Computed values

rhombohedral HfZrC2 (space group R-3m), B incorporated on the C sublattice, 1 in every 14 substituted by DFT (PBEsol) => substitution energy 1.1 eV
trigonal PdNi2 (space group P-3m1) by EAM (force field) (remark: without LO-TO splitting) => highest phonon wavenumber at q = 0 (without LO–TO splitting) 259 cm⁻¹
hexagonal SiC (space group P-6m2), 2D sheet, layer count 1 by SevenNet-0 (machine-learned potential) (remark: doubtful: it includes the strain energy of another functional's geometry) => heat of formation 0.6 eV atom⁻¹
triclinic Sb4SeTe5 (space group P-1), neutral Se self-interstitial, 30-atom simulation cell, with respect to the elemental phases by MACE-MPA-0 (machine-learned potential) => energy of formation 0.9 eV
monoclinic Be12Ti (space group C2/m) by DFT (PBEsol) => electronic DOS in a window of about ±0.4 eV centered on the Fermi energy 0.214 states/eV per atom
zinc-blende GaP, Sn incorporated on the Ga sublattice, 1 in every 16 substituted by r2SCAN meta-GGA => a-axis length 5.479 Å, mean dopant–neighbour distance over the 4 closest atoms 2.522 Å, relative change in volume per atom 1.674 %
orthorhombic SbVTe4(100) surface (space group Pmn21), 7.2-Å-thick slab by DFT (PBE) => theoretical band-gap energy 0.0 eV
tetragonal Fe2Co2PtNi (space group P4mm), neutral vacant Ni site, 24-atom simulation cell, with respect to the elemental phases by vdW-DF-C09 (remark: doubtful: it includes the strain energy of another functional's geometry) => energy of formation 1.6 eV
ZrSnS2Se2 (space group P3m1) by PBE+D3(BJ) => theoretical electronic gap between occupied and empty levels 0.120 eV
orthorhombic GeS, 2D sheet, layer count 1 by optB86b-vdW => EA 3.5 eV; vs observed: GeS (Pnma): electron affinity 4.11 eV (photoemission ionisation energy minus band gap)
ThPd2Si2, slab cut parallel to the (100) plane, thickness ~10 Å, Mn replacing the outermost Pd atoms by r2SCAN meta-GGA => electron work function 4.1 eV
orthorhombic Al2Ga2SbAs3 (space group Cmm2) by DFT (PBEsol) => mh* (harmonic average over directions) 0.113 m0, Voigt–Reuss–Hill shear modulus 37.57 GPa, modulus of elasticity (Hill average) 94.61 GPa, highest Γ-point phonon frequency of the simulation cell 356.9 cm⁻¹, mixing energy relative to Al4SbAs3 and Ga4SbAs3 in the P-43m structure 3.990 meV atom⁻¹, polycrystalline Poisson's ratio ν (Hill average) 0.259
orthorhombic Ag3Pb3AuBi (space group Pmm2) by revPBE => theoretical band-gap energy 0.0 eV
orthorhombic SnGeSi2O8 (space group Cmmm), neutral vacant O site (next to 1 O, 2 Si and 1 Sn), 24-atom simulation cell, with respect to the elemental phases by DFT-LDA (remark: doubtful: it includes the strain energy of another functional's geometry) => energy of formation 4.3 eV
tetragonal ZrTa4C5 (space group I4/m), N incorporated on the C sublattice (next to 4 Ta and 2 Zr), 1 in every 15 substituted by DFT (PBE) => electronic DOS in a window of about ±0.4 eV centered on the Fermi energy 0.289 states/eV per atom
Janus SnSSe, 2D sheet, layer count 1 by PBEsol+D3 => theoretical band-gap energy 0.9 eV; vs observed: SnSSe (alloy, P-3m1): band gap 1.59 eV (nanostructure, diffuse reflectance)
K (space group Im-3m), (111) surface, 16.8 Å film by DFT (PBE) => specific surface energy 0.1 J m-2; vs observed: K (Im-3m): mean surface energy 0.12 J/m²
monoclinic Pt3S2Se4 (space group C2/m) by PBE+D3(BJ) => a-axis length 6.417 Å, lattice constant b 11.12 Å, c 4.812 Å, density ρ 9.340 g/cm³, average nearest-neighbor distance 2.458 Å, lattice parameter β (conventional cell) 90.36 °
rhombohedral GaAl3O6(11-20) surface (space group R-3), 4.8-Å-thick slab by DFT (PBEsol) => ionisation energy 6.9 eV
hexagonal InAlO3(10-10) surface (space group P63/mmc), 8.5-Å-thick slab by PET-MAD-S 1.6+D3(BJ) (machine-learned potential) => specific surface energy 1.3 J m-2
hexagonal ScMnO3, Y incorporated on the Sc sublattice (site 1 of 2), 1 in every 6 substituted by DFT-LDA => electronic DOS in a window of about ±0.4 eV centered on the Fermi energy 0.155 states/eV per atom, spin polarization ratio near the Fermi energy -9.82 %, M_tot per cell 22.57 μB, maximum atom-resolved spin moment 3.428 μB
orthorhombic SbTe2I (space group Pmma) by DFT (PBEsol) => V/N 35 A^3/atom
CsRbKScH6 (space group F-43m) by HSE06 hybrid DFT (remark: doubtful: it includes the strain energy of another functional's geometry) => mixing energy relative to Rb2KScH6 and Cs2KScH6 in the Fm-3m structure 1.137 meV atom⁻¹
trigonal MgBrI (space group P3m1), 2D sheet, layer count 1 by HSE06@PBE (remark: doubtful) => EA 2.3 eV
TiPt, (100) film, about 9 Å thick by DFT (PBE) => a-axis length 2.774 Å, lattice constant b 4.884 Å, average nearest-neighbor distance 2.683 Å, thickness excluding van der Waals radii 7.005 Å
delafossite AgInO2(11-20) surface, 9.9-Å-thick slab by vdW-DF-cx (remark: doubtful: it includes the strain energy of another functional's geometry) => specific surface energy 1.1 J m-2
monoclinic Na2HPO4 (space group P21), N incorporated on the O sublattice (site 4 of 4), 1 in every 16 substituted by DFT (PBEsol) => substitution energy 5.3 eV
orthorhombic CoAs(010) surface (space group Pnma), 3.4-Å-thick slab by DFT (PBEsol) => electron work function 4.9 eV
rhombohedral Mg3ZnO4 (space group R-3m) by MACE-MPA-0 (machine-learned potential) => V/N 10 A^3/atom
In2Ga4P3As3 (space group P3m1), Mg substituting for In (next to 4 As), 1 in 6 by PBE+D3(BJ) (remark: doubtful) => M_tot per cell 0.226 μB, maximum atom-resolved spin moment 0.017 μB
PbSnS2 (space group P21/m) by rev-vdW-DF2 => V/N 26 A^3/atom
L12 FeCu3 (space group Pm-3m) by DFT (PBEsol) (remark: not the ground state) => density ρ 8.900 g/cm³, average nearest-neighbor distance 2.533 Å, a-axis length 3.583 Å, average distance d_avg from Fe to the 12 nearest atoms 2.533 Å, average distance d_avg from Cu to the 12 nearest atoms 2.533 Å